Calculated properties

[GGA-PBEsol] L10 FeNi, (110) facet, 10.5 Å film: density of states N(E) averaged over approximately E_F ± 0.2 eV = 0.868 states/eV per atom, spin polarisation near the Fermi level = -61.31 %, maximum local spin moment = 2.922 Bohr magnetons
[r²SCAN+rVV10] PtMnSb, (110) film, about 11 Å thick: density of states N(E) averaged over approximately E_F ± 0.2 eV = 0.417 states/eV per atom, spin polarisation near the Fermi level = 18.76 %, maximum local spin moment = 4.225 Bohr magnetons
[vdW-DF-cx] CoB (space group Pnma), (001) facet, 7.8 Å film: density of states N(E) averaged over approximately E_F ± 0.2 eV = 0.719 states/eV per atom
[r²SCAN] tetragonal rutile VO2, (100) facet, 11.3 Å film: density of states N(E) averaged over approximately E_F ± 0.2 eV = 0.330 states/eV per atom, spin polarisation near the Fermi level = 100 %, maximum local spin moment = 1.351 Bohr magnetons
[LDA] V2MnFe (space group P4/mmm): density of states N(E) averaged over approximately E_F ± 0.2 eV = 0.975 states/eV per atom, mean magnitude of the group velocity on the Fermi surface = 2.425 10⁵ m/s, spin polarisation near the Fermi level = 34.58 %, maximum local spin moment = 0.422 Bohr magnetons
[vdW-DF-C09] FeSe (space group P4/nmm), sheet, 1 layer (remark: doubtful): density of states N(E) averaged over approximately E_F ± 0.2 eV = 0.708 states/eV per atom
[WC] VB2, (11-20) film, about 8 Å thick, with Cr for the outermost V: density of states N(E) averaged over approximately E_F ± 0.2 eV = 0.498 states/eV per atom, spin polarisation near the Fermi level = 44.14 %, maximum local spin moment = 1.186 Bohr magnetons
[GGA-PBEsol] MnSiSb2 (space group P3m1): density of states N(E) averaged over approximately E_F ± 0.2 eV = 0.499 states/eV per atom, mean magnitude of the group velocity on the Fermi surface = 4.031 10⁵ m/s, spin polarisation near the Fermi level = -37.00 %, maximum local spin moment = 3.488 Bohr magnetons
[GGA-PBEsol] MgAl4 (space group C2/m), (001) surface, 18.7 Å film: density of states N(E) averaged over approximately E_F ± 0.2 eV = 0.429 states/eV per atom
[GGA-PBEsol] In2Cu (space group C2/m): density of states N(E) averaged over approximately E_F ± 0.2 eV = 0.332 states/eV per atom, mean magnitude of the group velocity on the Fermi surface = 10.69 10⁵ m/s
[GGA-PBE] Ir2Al9 (space group P21/c), (001) surface, 4.4 Å film: density of states N(E) averaged over approximately E_F ± 0.2 eV = 0.504 states/eV per atom
[r²SCAN] C40 TaGe2, (0001) facet, 9.0 Å film: density of states N(E) averaged over approximately E_F ± 0.2 eV = 0.625 states/eV per atom
[PBE+D3(BJ)] Ba3Sr (space group Fm-3m), (110) surface, 3.4 Å film (remark: doubtful): density of states N(E) averaged over approximately E_F ± 0.2 eV = 2.143 states/eV per atom
[GGA-PBEsol] InPd2Lu2, (100) film, about 8 Å thick (on the ordered crystal's own axes), with Hf for the outermost Lu (remark: doubtful): density of states N(E) averaged over approximately E_F ± 0.2 eV = 0.836 states/eV per atom
[GGA-PBE] Pt4Pd2Ge3 (space group Amm2), (010) facet, 17.3 Å film (remark: doubtful: the k-mesh, or the interpolation on it, may be too coarse): density of states N(E) averaged over approximately E_F ± 0.2 eV = 0.279 states/eV per atom
[GGA-PBEsol] SrAg2As2 (space group P4/nmm), (100) surface, 8.8 Å film: density of states N(E) averaged over approximately E_F ± 0.2 eV = 0.432 states/eV per atom
[GGA-PBEsol] W3TaTi2 (space group P3m1), (11-20) facet, 9.0 Å film: density of states N(E) averaged over approximately E_F ± 0.2 eV = 1.166 states/eV per atom
[GGA-PBE] Co4ZrCaSi4 (space group C2/m), (010) facet, 3.8 Å film: density of states N(E) averaged over approximately E_F ± 0.2 eV = 1.098 states/eV per atom
[GGA-PBEsol] Co (space group Fm-3m): density of states N(E) averaged over approximately E_F ± 0.2 eV = 1.144 states/eV per atom, mean magnitude of the group velocity on the Fermi surface = 3.727 10⁵ m/s, spin polarisation near the Fermi level = -73.64 %, maximum local spin moment = 1.586 Bohr magnetons; vs experiment: Co (cubic close-packed (fcc), nanocrystalline, Fm-3m): ordered moment = 1.8 μB (film, 21.6 nm, for Co, 300 K, SQUID magnetometry)
[GGA-PBE] Pd2CoMn (space group Pmmm), (110) facet, 8.9 Å film: density of states N(E) averaged over approximately E_F ± 0.2 eV = 0.995 states/eV per atom, spin polarisation near the Fermi level = -65.67 %, maximum local spin moment = 3.966 Bohr magnetons
[r²SCAN] SnGe (space group P3m1): density of states N(E) averaged over approximately E_F ± 0.2 eV = 0.118 states/eV per atom
[LDA] MoZrN2 (space group P-6m2), (11-20) facet, 6.0 Å film: density of states N(E) averaged over approximately E_F ± 0.2 eV = 0.918 states/eV per atom
[GGA-PBEsol] AlNi2As (space group Pmc21), (010) facet, 16.7 Å film: density of states N(E) averaged over approximately E_F ± 0.2 eV = 0.442 states/eV per atom
[GGA-PBE] InLiO (space group P4/mmm): density of states N(E) averaged over approximately E_F ± 0.2 eV = 0.157 states/eV per atom, mean magnitude of the group velocity on the Fermi surface = 7.581 10⁵ m/s
[GGA-PBEsol] rock-salt TaC (space group Fm-3m), (001) surface, 6.7 Å film: density of states N(E) averaged over approximately E_F ± 0.2 eV = 0.334 states/eV per atom
[revPBE] CoPtGe2 (space group Pmn21), (100) surface, 7.2 Å film: density of states N(E) averaged over approximately E_F ± 0.2 eV = 0.752 states/eV per atom
[LDA] Heusler SnNi2Li, (110) facet, 6.4 Å film: density of states N(E) averaged over approximately E_F ± 0.2 eV = 0.606 states/eV per atom
[GGA-PBEsol] CrB-type SrSi (space group Cmcm), (001) facet, 8.1 Å film: density of states N(E) averaged over approximately E_F ± 0.2 eV = 0.640 states/eV per atom
[GGA-PBE] hcp Ir (space group P63/mmc), (10-10) facet, 9.5 Å film: density of states N(E) averaged over approximately E_F ± 0.2 eV = 1.209 states/eV per atom
[PBE+D3(BJ)] MoTaSe4 (space group Cm): density of states N(E) averaged over approximately E_F ± 0.2 eV = 0.530 states/eV per atom
[GGA-PBEsol] CoMn (space group Pm-3m): density of states N(E) averaged over approximately E_F ± 0.2 eV = 0.909 states/eV per atom, mean magnitude of the group velocity on the Fermi surface = 2.959 10⁵ m/s, spin polarisation near the Fermi level = 80.34 %, maximum local spin moment = 2.733 Bohr magnetons
[GGA-PBEsol] Ru3Co2NiAl6 (space group P-3m1), (10-10) surface, 10.7 Å film: density of states N(E) averaged over approximately E_F ± 0.2 eV = 0.591 states/eV per atom, spin polarisation near the Fermi level = -24.82 %, maximum local spin moment = 0.984 Bohr magnetons